Computed values

formula, space group, case, method, remark, result, experimental value
Sr2MgWO6, Fm-3m, +1.2% biaxial strain in the (001) plane, r2SCAN, -, volume 12.6 Å^3/atom, -
Hg6SeS2Te3, P31m, on the lattice of Cd6SeS2Te3, PBE, -, theoretical band gap 0.00 eV, -
As1 Mn1 Pt1, No. 216, fixed MnPtSb cell, LDA, -, net magnetic moment μ 1.36 μB/atom, -
ordered In₀.₅Al₀.₅P₀.₅As₀.₅, No. 156, biaxially strained by -1% in the (0001) plane, SevenNet-0+D3(BJ) (machine-learned potential), -, volume 23.7 Å^3/atom, -
niobium phosphide (NbP), No. 109, biaxially strained by +1% in the (001) plane, PBEsol, -, volume 15.7 Å^3/atom, -
As3 Mg2 Sn2, No. 160, -, PBE, -, volume 24.0 Å^3/atom, -
Ti2Nb2CoRu3, Fmmm, -, PET-OMat-S (machine-learned potential), -, volume 15.2 Å^3/atom, -
RhCuAl4, I422, +2.4% uniaxial strain along [001], PET-OMAD-S (machine-learned potential), -, strain energy 3.252 meV atom⁻¹; axial stress under uniaxial loading (tensile positive) 2.741 GPa, -
O1 Pb6 Se5, No. 12, -, PBE, -, volume 28.2 Å^3/atom, -
As1 Cu1 O1, No. 62, -, PBE, doubtful: it includes the strain energy of another functional's geometry, heat of formation -0.33 eV atom⁻¹, -
Sb1 Zn2, No. 129, -, PW91, -, N(E) within ~0.2 eV of EF 0.360 states/eV per atom, -
CaF2-type nickel disilicide, -, -, LAK, -, volume 13.3 Å^3/atom, volume = 13.17 Å³/atom (diffraction)
ordered In₀.₄Ga₀.₄Al₀.₂N, No. 20, "+1% uniaxial deformation along [010], cell otherwise fixed", TASK, -, theoretical Eg^dir 1.448 eV, -
Ru2NiAl3, Pmmm, -, rev-vdW-DF2, -, N(E) within ~0.4 eV of EF 0.363 states/eV per atom, -
Li2 O6 Ti1 W1, No. 146, -, PW91, -, theoretical Eg^dir 3.569 eV, -
Cu2 Sb2 Se5, -, "two-dimensional crystal, under an in-plane biaxial strain of +1%", PBE, -, work function 5.03 eV, -
Br2 Cu1 Li1, No. 115, biaxially strained by +1.5% in the (001) plane, r2SCAN+D3(BJ), -, volume 22.3 Å^3/atom, -
Cd2 Cr1 Ge2, No. 44, fixed Hg₂CrGe₂ cell, PBEsol, -, theoretical band gap 0.00 eV, -
ordered InP₀.₅Sb₀.₅, No. 115, P4̄m2 atomic arrangement with 33% mixed pairs, PET-OMAD-S (machine-learned potential), -, energy relative to the Pmm2 ordering -2.817 meV atom⁻¹, -
HfZrO4, P-4m2, -, AM05, doubtful, directionally averaged hole effective mass (harmonic mean) 1.196 m₀, -
Rb2Fe2Nb4O13, C2/m, -, PBE+U, -, heat of formation -2.68 eV atom⁻¹, -
LuGdO3, P3m1, on the lattice of LaGdO3, HSE03, -, net magnetic moment μ 1.40 μB/atom, -
Nb2 O6 Zr1, No. 71, "under biaxial strain of -2.25% in the (001) plane, other dimensions fixed", PBE, -, N(E) within ~0.2 eV of EF 0.954 states/eV per atom; mean biaxial stress (tension positive) -14.22 GPa, -
wurtzite cadmium selenide, -, "ε_[112̄0] = -1.5%, uniaxial", PBE, without LO-TO splitting, highest optical phonon frequency at Γ 175 cm^-1, -
Bi1 Cu2 Ga1 O4, No. 164, -, LDA, without LO-TO splitting, highest optical phonon frequency at Γ 713 cm^-1, -
silicon carbide (SiC), No. 194, -, WC, -, N(E) within ~0.2 eV of EF 0.119 states/eV per atom, -
InGaSb2, P3m1, -, PBE, without LO-TO splitting, highest optical phonon frequency at Γ 195 cm^-1, -
Mo3 Sn1 Te8, No. 187, -, r2SCAN+rVV10, -, heat of formation -0.18 eV atom⁻¹, -
ordered Cd₀.₇₅Zn₀.₂₅S, No. 215, biaxially strained by -0.5% in the (001) plane, Stillinger-Weber (force field), without LO-TO splitting, highest optical phonon frequency at Γ 420 cm^-1, -
Al1 Ga1 O3, No. 155, -, PBE, -, heat of formation -2.40 eV atom⁻¹, -
SrMg2P2, P-3m1, -, PET-MAD-S 1.6 (machine-learned potential), -, stiffness matrix element C44 47.83 GPa, -
rhombohedral BaTiO3, R3m, -, PBEsol, -, lattice parameter a 5.649 Å; c-axis length 6.945 Å; density 6.052 g/cc; mean NN distance 2.058 Å, "a = 5.657, c = 6.957 Å (diffraction); BaTiO3 (phase not stated): density = 6.02 g/cm³ (with 0.45 wt% Fe2O3)"